Benchmark for FeRu2(CO)6Cl6·3H2O (P-1)

Volume: calculated: r2SCAN+U+rVV10 15.47 Å³/atom; rVV10 15.76 Å³/atom; r2SCAN+rVV10 15.41 Å³/atom | expt.: 16.04 Å³/atom (120 K, diffraction)